First-principles data

Task: estimate the DFT-PBEsol result for CrGe2Se3 (space group Immm).
Answer: net spin moment 0.67 μB/atom

Task: estimate the DFT-r2SCAN result for PdZnCr4O8 (space group F-43m).
Answer: net spin moment 0.71 μB/atom

Task: estimate the DFT-PBE result for AuMn (space group Pm-3m) (remark: not the ground state).
Answer: net spin moment 2.11 μB/atom

Task: estimate the DFT-PBE result for YReMn11 (space group Imm2).
Answer: net spin moment 0.06 μB/atom

Task: estimate the DFT-PBEsol result for ordered EuS0.5Te0.5 (space group P4/mmm) (uniaxially strained by +1% along [001]).
Answer: net spin moment 3.50 μB/atom

In experiments on unstrained MgFe2O4 (spinel, Fd-3m), the saturation moment per atom is 0.157 μB (0 K).
Task: estimate the WC result for MgFe2O4 (space group I41/amd) (-2.4% uniaxial strain along [100], other dimensions held).
Answer: net spin moment 0.00 μB/atom

Q: What does DFT-PBEsol give for Co6CuAl (space group P4/mmm)?
A: The net spin moment is 1.12 μB/atom.

Task: estimate the DFT-r2SCAN result for MgNiZn8O10 (space group Cm).
Answer: net spin moment 0.10 μB/atom

Task: estimate the DFT-PBE result for Ba3Ti3O8 (space group C2/m) (uniaxially strained by +2% along [100]).
Answer: net spin moment 0.14 μB/atom

Q: What does DFT-PBEsol give for CrNbCN (space group R3m)?
A: The net spin moment is 0.49 μB/atom.

Task: estimate the DFT-r2SCAN result for VSnTe4 (space group P3m1).
Answer: net spin moment 0.27 μB/atom

Q: What does PBE+U give for Cs2CrV4O13 (space group Cm)?
A: The net spin moment is 0.10 μB/atom.

Q: What does DFT-PBE give for Mg2Mn2Ni11In7 (space group C2/m)?
A: The net spin moment is 0.38 μB/atom.

Task: estimate the DFT-PBE result for BaMnSb2 (space group I4/mmm) (-2.4% (001) biaxial strain) (remark: not the ground state).
Answer: net spin moment 1.04 μB/atom

Task: estimate the AM05 result for Cr3PO7 (space group R3m).
Answer: net spin moment 0.82 μB/atom

Task: estimate the DFT-PBEsol result for HfCrN2 (space group P3m1) (remark: not the ground state).
Answer: net spin moment 0.51 μB/atom

Task: estimate the DFT-PBEsol result for Pb2NiWO6 (lead nickel tungstate) (space group Fm-3m).
Answer: net spin moment 0.20 μB/atom

Task: estimate the DFT-PBE result for TaFe6Si6 (space group Cmmm) (remark: doubtful).
Answer: net spin moment 0.00 μB/atom

Q: What does PBEsol+U give for MgCo7O8 (space group P3m1) (uniaxially strained by +0.75% along [0001]) (remark: not the ground state)?
A: The net spin moment is 1.31 μB/atom.

In experiments on SrRuO3 (orthorhombic perovskite, Pnma) at ambient pressure, the saturation moment per atom is 0.32 μB (single crystal, magnetization).
Q: What does DFT-PBEsol give for cubic SRO (5 GPa) (remark: doubtful)?
A: The net spin moment is 0.24 μB/atom.

Task: estimate the DFT-PBEsol result for MoVTe4 (space group P-6m2) (-1.5% (0001) biaxial strain).
Answer: net spin moment 0.14 μB/atom

Task: estimate the DFT-PBE result for Ta2CrN3 (space group P-62m).
Answer: net spin moment 0.26 μB/atom

Q: What does DFT-r2SCAN give for CoAg2Al (space group P3m1) (10 GPa)?
A: The net spin moment is 0.38 μB/atom.

Task: estimate the DFT-r2SCAN result for Co3Ni2Cu3Al8 (space group Pmm2) (10 GPa).
Answer: net spin moment 0.09 μB/atom

Q: What does DFT-r2SCAN give for Bi2FeScO6 (space group R3) (at the lattice parameters of Bi2FeAlO6)?
A: The net spin moment is 0.50 μB/atom.

Task: estimate the revPBE result for CrTiCN (space group Cm) (+3.6% uniaxial strain along [010]).
Answer: net spin moment 0.00 μB/atom

Q: What does DFT-PBE give for Fe4Pd2PtNi (space group C2/m) (at the lattice parameters of Fe4Co2PtNi)?
A: The net spin moment is 1.59 μB/atom.

Task: estimate the LDA+U result for K2NiF4 (space group I4/mmm) (+3.38% shear strain between [100] and [001]).
Answer: net spin moment 0.00 μB/atom

Q: What does PBE+U give for K5Fe2MnO6 (space group I-42d)?
A: The net spin moment is 0.86 μB/atom.

Q: What does DFT (LDA) give for CrTaC2 (space group P4/mmm)?
A: The net spin moment is 0.34 μB/atom.

Q: What does LDA+U give for TiVO4 (space group Cmmm) (-3% uniaxial strain along [010])?
A: The net spin moment is 0.17 μB/atom.

Task: estimate the DFT-r2SCAN result for Rb6MnFeO5 (space group Cm).
Answer: net spin moment 0.08 μB/atom